Calculated properties

vdW-DF gives SiGeS4 (I41/a) a volume of 23.6 Å3/atom.

MACE-MPA-0 (machine-learned potential) predicts that monoclinic Rb4Hg2O (C2/m, No. 12) (remark: doubtful: it relaxed to a cell whose proportions differ from the given one's by over 8%) has a volume of 44.5 Å3/atom.

vdW-DF3-opt1 gives KInTe2 (I4/mcm) a volume of 33.0 Å3/atom. In the lab, KInTe2 (I4/mcm) shows a volume of 33.53 Å³/atom (diffraction).

r²SCAN+D3(BJ) predicts that trigonal LaTlI (P-3m1, No. 164) has a volume of 37.1 Å3/atom.

r²SCAN+rVV10 predicts that orthorhombic NbMoSe4 (Pmma, No. 51) has a volume of 21.4 Å3/atom.

HSE06 predicts that zircon-type CeSiO4 has a volume of 12.5 Å3/atom. As measured, it has a volume of 12.49 Å³/atom (diffraction).

HSE06+D3 gives monoclinic ordered Si0.75Ge0.25S (C2, No. 5) a volume of 24.9 Å3/atom.

r²SCAN+D3(BJ)-ATM predicts that Sc2HfIn3 (P4/mmm) has a volume of 21.6 Å3/atom.

r2SCAN predicts that tetragonal WPt4Cu3 (I4/mmm, No. 139) has a volume of 14.0 Å3/atom.

r2SCAN predicts that Hf6Al2N (Fm-3m) has a volume of 18.5 Å3/atom.

MACE-MPA-0 (machine-learned potential) gives ZrTi2Nb3Ni9 (P1) a volume of 13.7 Å3/atom.

SevenNet-l3i5 (machine-learned potential) gives orthorhombic Au4Bi4O4SeS3 (Imm2, No. 44) a volume of 18.9 Å3/atom.

HSE06 predicts that cubic Mo3Rh (Pm-3n, No. 223) has a volume of 15.0 Å3/atom.

PET-OMAD-S (machine-learned potential) gives monoclinic YSc2Hf3CN5 (Cm, No. 8) a volume of 11.9 Å3/atom.

r2SCAN gives Ni2Cu (C2/c) a volume of 10.8 Å3/atom.

PBEsol gives monoclinic NbVW2Si2C6 (Cm, No. 8) a volume of 11.8 Å3/atom.